We ran GGA-PBEsol on Cd2I3Cl3 (space group C2) and found that its cell length b is 6.475 Å, its density is 3.506 g/cc, its average nearest-neighbor distance ⟨d_NN⟩ is 2.571 Å, its β (conventional cell) is 126.2 deg, its shortest center-to-vertex distance in the Cl coordination polyhedron is 2.489 Å and its maximum distance from Cl to its first-shell neighbors is 2.560 Å.
We ran HSE06+D3 on C2BrNO (space group P-1) and found that its cell length b is 6.963 Å, its c-axis length is 7.687 Å, its density is 2.162 g/cc, its average nearest-neighbor distance ⟨d_NN⟩ is 1.316 Å, its shortest center-to-vertex distance in the O coordination polyhedron is 1.191 Å and its maximum distance from O to its first-shell neighbors is 1.191 Å.
When H2HgF4 (space group C2/m) (at 6 GPa) is calculated with HSE06+D3 (remark: doubtful: two programs disagree under rVV10), the cell length b is 4.101 Å, the c-axis length is 3.704 Å, the average nearest-neighbor distance ⟨d_NN⟩ is 1.269 Å, the shortest center-to-vertex distance in the Hg coordination polyhedron is 2.236 Å, the maximum distance from Hg to its first-shell neighbors is 2.236 Å and the ΔV/V is -15.01 %.
When Cs2Bi2O5 (space group P1) is calculated with GGA-PBEsol (remark: doubtful), the cell length b is 6.588 Å, the c-axis length is 6.870 Å, the average nearest-neighbor distance ⟨d_NN⟩ is 2.271 Å and the average distance from Cs to its 6 nearest neighbors is 3.178 Å.
When C2F4 (space group P21/c) (under 4 GPa) is calculated with HSE06+D3 (remark: doubtful: two programs disagree under rVV10), the cell length b is 5.671 Å and the ΔV/V is -18.24 %.
When PrMn2SiGe (space group Cmcm) is calculated with GGA-PBEsol, the cell length b is 10.39 Å.
When H3F2 (space group P1) (under 4.5 GPa) is calculated with r2SCAN+D3(BJ), the cell length b is 3.410 Å, the density is 1.780 g/cc, the shortest center-to-vertex distance in the H coordination polyhedron is 0.738 Å and the ΔV/V is -31.34 %.
We ran GGA-PBEsol on Sr6S5Se (space group C2/m) (remark: doubtful) and found that its cell length b is 12.75 Å.
We ran r2SCAN+rVV10 on NiAlF6 (space group C2/m) (remark: doubtful: two programs disagree under rVV10) and found that its cell length b is 8.278 Å.
We ran r2SCAN+D3(BJ) on orthorhombic SiSe2 (space group Ibam) (remark: doubtful: two programs disagree under rev-vdW-DF2) and found that its cell length b is 9.669 Å. Measurements on it find b = 9.669 Å (structure determination, on the paper's own axes).
We ran r²SCAN on ScSi2 (space group Cmcm) (remark: doubtful: two programs disagree under PBEsol) and found that its cell length b is 14.71 Å.
We ran GGA-PBEsol on RbVOBr4 (space group C2) (remark: doubtful) and found that its cell length b is 4.695 Å.
When gamma-WO3 (under uniaxial strain of +3% in the [010] direction) is calculated with GGA-PBEsol, the cell length b is 7.736 Å, the density is 6.894 g/cc and the average nearest-neighbor distance ⟨d_NN⟩ is 1.807 Å. When WO3 (P21/c) is measured, b = 7.537 Å (powder X-ray diffraction, on the paper's own axes). When unstrained WO3 (P21/c) is measured, the density is 7.27 g/cm³ (X-ray density).
When TeO2 (space group Fdd2) (under 15 GPa) is calculated with HSE (remark: doubtful: two programs disagree under PBEsol), the cell length b is 10.19 Å.
We ran rVV10 on CuAg3Br4Cl4 (space group C2/m) (remark: doubtful) and found that its cell length b is 7.286 Å, its average distance from Ag to its 4 nearest neighbors is 2.607 Å and its average distance from Cu to its 4 nearest neighbors is 2.312 Å.
We ran HSE on AgGaCl3Br (space group P1) (under uniaxial strain of -2% in the [100] direction) (remark: doubtful: two programs disagree under PBEsol) and found that its cell length b is 6.045 Å.
When TlMgCuS2 (space group P2/c) (under 1.5 GPa) is calculated with r²SCAN, the cell length b is 5.588 Å, the c-axis length is 6.052 Å, the density is 5.352 g/cc, the average nearest-neighbor distance ⟨d_NN⟩ is 2.435 Å and the mean bond length between the Tl site and its 6 nearest neighbours is 3.383 Å.
We ran GGA-PBEsol on ZnV2O6 (space group C2) (-0.75% biaxial strain in the (100) plane) and found that its cell length b is 3.579 Å, its average nearest-neighbor distance ⟨d_NN⟩ is 1.731 Å and its shortest center-to-vertex distance in the O coordination polyhedron is 1.653 Å.
When SeO2 (space group P212121) is calculated with r²SCAN (remark: doubtful: two programs disagree under PBEsol), the cell length b is 5.196 Å.
We ran GGA-PBEsol on CdGaBiTe2Se2 (space group C2) (remark: doubtful) and found that its cell length b is 8.616 Å.
We ran r2SCAN+D3(BJ) on CO2 (space group Pnma) (under 3 GPa) and found that its cell length b is 4.801 Å, its c-axis length is 3.425 Å, its density is 2.076 g/cc, its average nearest-neighbor distance ⟨d_NN⟩ is 1.159 Å, its shortest center-to-vertex distance in the O coordination polyhedron is 1.159 Å and its maximum distance from O to its first-shell neighbors is 1.159 Å. When CO2 (solid, Pa-3) at ambient pressure is measured, the density is 1.565 g/cm³ (193 K).
We ran r²SCAN on α-PbBiVO5 (under uniaxial strain of -1% in the [001] direction) and found that its cell length b is 7.119 Å, its c-axis length is 7.111 Å, its density is 7.023 g/cc, its average nearest-neighbor distance ⟨d_NN⟩ is 1.896 Å, its shortest center-to-vertex distance in the O coordination polyhedron is 1.695 Å and its maximum distance from O to its first-shell neighbors is 2.246 Å. When PbBiVO5 (P-1) is measured, a = 5.609, b = 7.111, c = 7.298 Å (298 K, X-ray and neutron diffraction, on the paper's own axes).
When HfPt2Ge3 (space group Pm) is calculated with r²SCAN, the cell length b is 4.030 Å, the density is 11.36 g/cc, the average nearest-neighbor distance ⟨d_NN⟩ is 2.497 Å and the β (conventional cell) is 91.17 deg.
When BeHF (space group I212121) is calculated with r²SCAN, the cell length b is 4.510 Å, the c-axis length is 6.799 Å, the density is 1.549 g/cc, the average nearest-neighbor distance ⟨d_NN⟩ is 1.474 Å and the average distance from Be to its 4 nearest neighbors is 1.492 Å.
When Pd4Sn (space group Cmmm) is calculated with r²SCAN (remark: doubtful), the cell length b is 11.13 Å.
We ran r2SCAN+D3(BJ) on PtNO2F6 (space group Cmmm) and found that its cell length b is 6.885 Å, its c-axis length is 5.547 Å, its density is 4.636 g/cc, its average nearest-neighbor distance ⟨d_NN⟩ is 1.660 Å, its shortest center-to-vertex distance in the F coordination polyhedron is 1.884 Å and its maximum distance from F to its first-shell neighbors is 1.902 Å.
We ran rVV10 on Cu2SiO3 (space group Cmc21) (+1.6% biaxial strain in the (100) plane) and found that its cell length b is 6.502 Å, its c-axis length is 5.405 Å, its density is 4.194 g/cc, its average nearest-neighbor distance ⟨d_NN⟩ is 1.741 Å, its shortest center-to-vertex distance in the Cu coordination polyhedron is 1.917 Å and its maximum distance from Cu to its first-shell neighbors is 1.917 Å.
When CaV2O6 (space group C2/m) (+0.5% uniaxial strain along [001]) is calculated with r²SCAN, the cell length b is 3.632 Å, the c-axis length is 7.168 Å, the density is 3.090 g/cc, the average nearest-neighbor distance ⟨d_NN⟩ is 1.774 Å, the shortest center-to-vertex distance in the O coordination polyhedron is 1.621 Å and the maximum distance from O to its first-shell neighbors is 1.988 Å. As measured, CaV2O6 (C2/m) has a = 10.049, b = 3.671, c = 7.033 Å (powder XRD, on the paper's own axes).
We ran r2SCAN+D3(BJ) on Ge2STe3 (space group Cm) (+0.8% biaxial strain in the (001) plane) and found that its cell length b is 6.443 Å.
We ran r²SCAN on La5Al (space group Cmmm) (remark: doubtful: two programs disagree under PBEsol) and found that its cell length b is 15.99 Å.
We ran HSE on CuAuCdGeS3Te (space group P1) (under 2 GPa) (remark: doubtful: two programs disagree under PBEsol) and found that its cell length b is 5.711 Å.
When CsAlSe3 (space group Cc) ((001)-plane biaxial strain: +0.8%) is calculated with HSE, the cell length b is 13.45 Å, the density is 3.723 g/cc and the average nearest-neighbor distance ⟨d_NN⟩ is 2.646 Å.